CuAg2Al3O6 (C2/m)
functional: r2SCAN
atomic volume: 10.6 Å³/atom

MoSi5Sn6 (P3m1)
functional: HSE06
atomic volume: 27.7 Å³/atom

LaRh2Zn3 (P6/mmm), +2% uniaxial strain along [1-100], other dimensions held
functional: PBEsol
remark: without LO-TO splitting
highest Γ-point phonon frequency: 239 cm-1

Ca6PtAg (Amm2)
functional: rev-vdW-DF2
average DOS within approximately ±0.2 eV of the Fermi level: 0.755 states/eV per atom

Ag2CuPS4 (I-4)
functional: rSCAN
mh* (harmonic average over directions): 0.899 mₑ

Cu3N (Pm-3m)
functional: PBEsol
remark: without LO-TO splitting
highest Γ-point phonon frequency: 678 cm-1
measured: Cu3N (cubic anti-ReO3, Pm-3m): highest zone-centre phonon 629.1 cm⁻¹ (film, FTIR reflectivity and transmissivity)

AuAg4Sn (C2/m)
functional: r2SCAN
remark: without LO-TO splitting
highest Γ-point phonon frequency: 144 cm-1

ScTiFe4 (F-43m)
functional: PBEsol
remark: doubtful
average DOS within approximately ±0.2 eV of the Fermi level: 0.895 states/eV per atom
near-EF spin polarization: 12.30 %
largest atomic spin magnetic moment: 1.676 μB

LiPtIn2 (Fm-3m)
functional: GAM
wavenumber of the lowest-lying optical phonon at the Brillouin zone centre (negative if imaginary): 108.8 cm-1

SrLaSi2 (Cmcm)
functional: PET-OMAD-S (machine-learned potential)
wavenumber of the lowest-lying optical phonon at the Brillouin zone centre (negative if imaginary): 86.31 cm-1

PbGe4 (R3m)
functional: HISS
calculated Eg: 0.00 eV

LaY2Cu (P4/mmm)
functional: PBEsol
atomic volume: 26.4 Å³/atom

Ti2Al3 (Fdd2)
functional: PBEsol
remark: without LO-TO splitting
highest Γ-point phonon frequency: 416 cm-1

Sc3S2 (R-3m)
functional: PBEsol
wavenumber of the lowest-lying optical phonon at the Brillouin zone centre (negative if imaginary): 134.1 cm-1

BaInGa3 (I-4m2), +3% biaxial strain in the (001) plane, other dimensions held
functional: PET-MAD-S 1.6 (machine-learned potential)
total energy per atom referenced to zero strain: 13.42 meV per atom
direction-averaged in-plane stress σip (positive for tension): 2.785 GPa

In2Al2NAs3 (P-4m2)
functional: HSE06
calculated Eg: 0.49 eV

GaBNAs (P-6m2), +0.5% biaxial strain in the (0001) plane
functional: evGW@r²SCAN
calculated smallest valence-to-conduction band gap at the same k-point: 0.609 eV

In2Al4As3PSb2 (C2)
functional: r2SCAN
ΔEf: -0.42 eV atom⁻¹

TaNbSi2C4 (P3m1), -4.5% biaxial strain in the (10-10) plane, other dimensions held
functional: PET-OMat-S (machine-learned potential)
remark: without LO-TO splitting
highest Γ-point phonon frequency: 823 cm-1

BeSnPAs (I212121)
functional: HSE06
calculated smallest valence-to-conduction band gap at the same k-point: 1.548 eV

Sc2CoIn (P4/mmm), -1.5% biaxial strain in the (100) plane
functional: HSE06
magnetic moment: 0.29 μB per atom

BaMgPH (P63mc), -3% biaxial strain in the (0001) plane, other dimensions held
functional: r2SCAN
static relative permittivity: 11.5

KAlSiO4 (I-4)
functional: SevenNet-0+D3(BJ) (machine-learned potential)
wavenumber of the lowest-lying optical phonon at the Brillouin zone centre (negative if imaginary): 83.08 cm-1

TaPd3 (P63/mmc)
functional: EAM (force field)
atomic volume: 15.7 Å³/atom
measured: TaPd3 (I4/mmm): volume 15.01 Å³/atom (diffraction)

ordered BeS0.5Se0.5 (I-42d), at 12 GPa
functional: PBEsol
atomic volume: 13.9 Å³/atom

MgIn3 (Fmmm)
functional: r2SCAN
average DOS within approximately ±0.4 eV of the Fermi level: 0.383 states/eV per atom

YScIn2N4 (Pmm2), -3% uniaxial strain along [001], other dimensions held
functional: evGW0@r²SCAN
calculated Eg: 2.59 eV

ZnMoF6 (R-3)
functional: HSE06
atomic volume: 14.4 Å³/atom

aluminum phosphide (P42/mnm)
functional: PET-MAD-S 1.6 (machine-learned potential)
atomic volume: 21.5 Å³/atom

PtIn2 (Fm-3m)
functional: LDA
wavenumber of the lowest-lying optical phonon at the Brillouin zone centre (negative if imaginary): 143.7 cm-1

RuCo2Ga3 (P4/mmm)
functional: r2SCAN
second-order elastic constant C33: 325.8 GPa
second-order elastic constant C44: 117.1 GPa
Poisson's ratio from the Hill-averaged bulk and shear moduli: 0.289
longitudinal wave speed cL in a polycrystal: 5.942 km/s
speed of sound (shear waves, polycrystal): 3.235 km/s
Debye temperature derived from elastic moduli: 466.5 K

La2Cu2GeSn (P-6m2)
functional: PBEsol
a-axis lattice constant: 4.410 Å
c lattice constant: 8.085 Å
mass density: 7.272 g/cc
average nearest-neighbour interatomic distance: 2.763 Å